Simulation summary

[MACE-MPA-0+D3(BJ) (machine-learned potential)] ordered InTe0.5Se0.5 [Cm], +3% [010] uniaxial strain (remark: doubtful: it relaxed to a cell whose proportions differ from the given one's by over 8%; without LO-TO splitting): highest-frequency Γ mode without LO–TO splitting = 187 cm⁻¹
[DFT (PBEsol)] Hf2WAl3 [R-3m] (remark: without LO-TO splitting): highest-frequency Γ mode without LO–TO splitting = 493 cm⁻¹
[DFT (PBEsol)] β-silver tetraiodocadmate [I-42m], biaxial ε∥ = +1.2%, (100) plane (remark: without LO-TO splitting): highest-frequency Γ mode without LO–TO splitting = 143 cm⁻¹
[DFT (PBEsol)] zircon lutetium vanadate (remark: without LO-TO splitting): highest-frequency Γ mode without LO–TO splitting = 907 cm⁻¹; vs lab value: highest zone-centre phonon 899 cm⁻¹ (Raman)
[r²SCAN+rVV10] NbMo2Se2Te4 [P3m1], biaxial ε∥ = -3%, (0001) plane (remark: without LO-TO splitting): highest-frequency Γ mode without LO–TO splitting = 311 cm⁻¹
[r2SCAN meta-GGA] beta′-molybdic anhydride, strained +2.25% in shear between [010] and [001] (remark: without LO-TO splitting): highest-frequency Γ mode without LO–TO splitting = 1028 cm⁻¹; vs lab value: unstrained MoO3 (α, orthorhombic, Pnma): highest zone-centre phonon 995 cm⁻¹ (powder, Raman-active modes only, Raman scattering)
[HSE06+D3] SeO2 [Pmc21], +1% uniaxial strain along [010] (remark: without LO-TO splitting): highest-frequency Γ mode without LO–TO splitting = 960 cm⁻¹
[DFT (PBEsol)] alpha-BaSnP2O8 (remark: without LO-TO splitting): highest-frequency Γ mode without LO–TO splitting = 1160 cm⁻¹
[PET-OMAD-S (machine-learned potential)] W2Ru5Cu [Amm2] (remark: without LO-TO splitting): highest-frequency Γ mode without LO–TO splitting = 271 cm⁻¹
[HSE06+D3(BJ)] ZrPt3S8 [P-3m1] (remark: without LO-TO splitting): highest-frequency Γ mode without LO–TO splitting = 364 cm⁻¹
[SevenNet-l3i5 (machine-learned potential)] YCuTl5 [P4/mmm] (remark: without LO-TO splitting): highest-frequency Γ mode without LO–TO splitting = 106 cm⁻¹
[r2SCAN meta-GGA] VPt2Ag [P4/mmm] (remark: without LO-TO splitting): highest-frequency Γ mode without LO–TO splitting = 293 cm⁻¹
[DFT (PBEsol)] Sc2P [P4/nmm] (remark: without LO-TO splitting): highest-frequency Γ mode without LO–TO splitting = 324 cm⁻¹
[DFT (PBEsol)] TiNbN2 [Pmma] (remark: without LO-TO splitting): highest-frequency Γ mode without LO–TO splitting = 707 cm⁻¹
[HSE06 hybrid DFT] L12 NbRh3 (remark: without LO-TO splitting): highest-frequency Γ mode without LO–TO splitting = 234 cm⁻¹
[r2SCAN meta-GGA] CsNa2LaI6 [R3] (remark: without LO-TO splitting): highest-frequency Γ mode without LO–TO splitting = 150 cm⁻¹